Calculated properties

DFT (PBEsol) run on Cs2AgYCl6 (P4/mmm) (remark: without LO-TO splitting) finished: highest-frequency Γ mode without LO–TO splitting = 286 1/cm
SevenNet-0 (machine-learned potential) run on Be3ZnO3S (Pm) (remark: without LO-TO splitting) finished: highest-frequency Γ mode without LO–TO splitting = 883 1/cm
DFT (PBE) run on In2NAs (Pmn2_1), (001) biaxial strain, ε∥ = +3.6%, ε⊥ = 0 (remark: without LO-TO splitting) finished: highest-frequency Γ mode without LO–TO splitting = 426 1/cm
MACE-MPA-0 (machine-learned potential) run on Nb6ZnSn (Pm-3) (remark: without LO-TO splitting) finished: highest-frequency Γ mode without LO–TO splitting = 119 1/cm
PET-MAD-S 1.6 (machine-learned potential) run on In4Te2SeS (I-4m2) (remark: without LO-TO splitting) finished: highest-frequency Γ mode without LO–TO splitting = 168 1/cm
PET-OMat-S (machine-learned potential) run on Ga2Al3As4Sb (R3m) (remark: without LO-TO splitting) finished: highest-frequency Γ mode without LO–TO splitting = 359 1/cm
PET-OMAD-S+D3(BJ) (machine-learned potential) run on α-TiNBr (Pmmn), +1.5% biaxial strain in the (001) plane (remark: without LO-TO splitting) finished: highest-frequency Γ mode without LO–TO splitting = 606 1/cm
PET-OMat-S (machine-learned potential) run on Mg2CuGe (F-43m) (remark: without LO-TO splitting) finished: highest-frequency Γ mode without LO–TO splitting = 266 1/cm
PET-MAD-S 1.6 (machine-learned potential) run on PbSi3C2Ge2 (P3m1) (remark: without LO-TO splitting) finished: highest-frequency Γ mode without LO–TO splitting = 829 1/cm
PBE+D3(BJ) run on antimony telluride (R-3m) (remark: without LO-TO splitting) finished: highest-frequency Γ mode without LO–TO splitting = 168 1/cm; vs experiment: highest zone-centre phonon = 165 cm⁻¹ (rhombohedral, Raman spectroscopy)
MACE-MPA-0+D3(BJ) (machine-learned potential) run on B2NAs (P-4m2), (110) plane strained biaxially by +1% (remark: doubtful: it relaxed to a cell whose proportions differ from the given one's by over 8%; without LO-TO splitting) finished: highest-frequency Γ mode without LO–TO splitting = 779 1/cm
MACE-MPA-0+D3(BJ) (machine-learned potential) run on Y2GeSiO7 (Cm) (remark: without LO-TO splitting) finished: highest-frequency Γ mode without LO–TO splitting = 969 1/cm